Simulation summary

Crystal & Symmetry & System & Functional & Result & lab value \\
\hline
TiNbRu₄Al₂ & Pmm2, no. 25 & - & GGA-PBEsol & formation enthalpy -0.4 eV atom⁻¹ & - \\
willemite-II Si3N4 & I-43d & +3.38% shear strain between [001] and [110] & GGA-PBE & static dielectric constant κ 9 & unstrained Si3N4 (amorphous): static permittivity 7 (low-frequency) \\
ordered GaP₀.₇₅As₀.₂₅ & Pmm2, no. 25 & - & LDA & lowest zone-center optical phonon frequency (negative if imaginary) 77.54 1/cm & - \\
half-Heusler YNiBi & F-43m & - & r²SCAN & B_0 87 GPa & - \\
KYS2 & R-3m & -3% biaxial strain in the (0001) plane & HSE06@PBE & theoretical band gap E_g 3.2 eV & KYS2 (R-3m): band gap 4.01 eV (doped, band edge in photoluminescence excitation) \\
Co₃PtNi₃ & R3m, no. 160 & uniaxial strain ∥ [0001]: +1% & GGA-PBEsol & volume 11 Å3/atom & - \\
Al8Se5S3 & Cm & - & PET-OMat-S+D3(BJ) (machine-learned potential) & volume 23 Å3/atom & - \\
SnO₂ & I4̄2d, no. 122 & - & B3LYP & theoretical smallest direct gap 4.135 eV & SnO2 (rutile, P42/mnm): band gap 3.8 eV (powder, UV-vis-NIR diffuse reflectance) \\
MgCoTi₂O₆ & R3, no. 146 & uniaxial strain ∥ [11̄00]: +3.6% & PET-OMat-S (machine-learned potential) & strain energy E_s 8.746 meV atom⁻¹; uniaxial stress (tension positive) 7.308 GPa & - \\
NaAgCl₂ & P3̄m1, no. 164 & (0001)-plane biaxial strain: -2.25%, cell clamped out of plane & LDA & average electron effective mass 0.37 m_0 & - \\
CuCl & P4/nmm, no. 129 & - & optB88-vdW & theoretical smallest direct gap 1.067 eV & CuCl (F-43m): band gap 3.35 eV (bulk) \\
Sc₂InN₃ & P3̄m1, no. 164 & - & optB86b-vdW & volume 12 Å3/atom & - \\
La₂ScAlO₆ & I4/m, no. 87 & biaxially strained by +2% in the (001) plane & r²SCAN & lattice constant a 5.634 Å; cell parameter along the c axis 7.788 Å; mass density 5.987 g cm⁻³; average nearest-neighbor distance ⟨d_NN⟩ 2.043 Å; min. La–1NN distance 2.493 Å; maximum first-shell La–neighbour separation r_max 2.819 Å & - \\
Au₅Pb₂O₆ & P3̄1m, no. 162 & - & r²SCAN & DOS within ~0.4 eV of E_F 0.267 states/eV per atom & - \\
MgZn₃P₂S & P4/mmm, no. 123 & - & PET-MAD-S 1.6 (machine-learned potential) & volume 19 Å3/atom & - \\
In2GaAl3N6 & Cm & +1.6% uniaxial strain along [010] & GGA-PBEsol & volume 12 Å3/atom & - \\